ScTaPd₆ (P4/mmm), [110] axis strained uniaxially by -3% | PBEsol (remark: doubtful) | mean density of states in a window of roughly ±0.2 eV centred on E_F 0.225 states/eV per atom
BiSbSe₂Te, free-standing 2D crystal, in-plane strain: +2%, biaxial | PBE | electron affinity χ 5.06 eV
2H-gallium(III) antimonide | LDA | wavenumber of the lowest-lying optical phonon at the Brillouin zone centre (negative if imaginary) 37.80 cm^-1
1T-NiTe2 (P-3m1), +1% biaxial strain in the (0001) plane | PBE+D3(BJ) | strain along the (0001) plane normal -1.051 %
PdFeTe₂Se₂ (P2/m) | PET-OMat-S (machine-learned potential) (remark: doubtful: it relaxed to a cell whose proportions differ from the given one's by over 8%) | wavenumber of the lowest-lying optical phonon at the Brillouin zone centre (negative if imaginary) 80.25 cm^-1
Pd (Fm-3m) | PBEsol | bulk modulus 204 GPa; vs measured: bulk modulus = 176 GPa (cast)
Sn2GeSiO8 (I-4) | PBE+D3(BJ) | calculated min. direct gap 1.500 eV
PtNi3SiGe3 (Pm), -1% biaxial strain in the (001) plane | PBEsol | maximum first-shell Si–neighbour separation r_max 2.422 Å | strain along the (001) plane normal 1.100 %
silver copper selenide (Cmcm), pressurized to 20 GPa | LDA | V/N 13.8 Å3/atom; vs measured: AgCuSe (Pmmn) at ambient pressure: volume = 17.57 Å³/atom (diffraction)
SrBaZr2O6 (P4/mmm) | HSE06 | calculated min. direct gap 5.094 eV
MgCdTe₂ (P-4m2) | LDA (remark: doubtful: it includes the strain energy of another functional's geometry) | ΔE relative to R3m 3.01 meV/atom
MoFeCo₂P₂ (P-62m) | WC | total magnetic moment per atom 0.42 Bohr magnetons per atom
MgCoO₂ (Pmmm) | MS2 (remark: doubtful: it includes the strain energy of another functional's geometry) | formation energy -1.94 eV atom⁻¹
Mg₂ZnO₃ (P-3m1), [0001] axis strained uniaxially by +2% | GW (G₀W₀@PBE) | calculated band gap 4.67 eV
hafnium mononitride (P6₃/mmc) | vdW-DF-cx | V/N 11.4 Å3/atom; vs measured: HfN (Fm-3m): volume = 11.53 Å³/atom (diffraction)
4H-carborundum | revPBE | directionally averaged hole effective mass (harmonic mean) 0.602 m_e; vs measured: hole mass = 1 m_e (4H, density-of-states)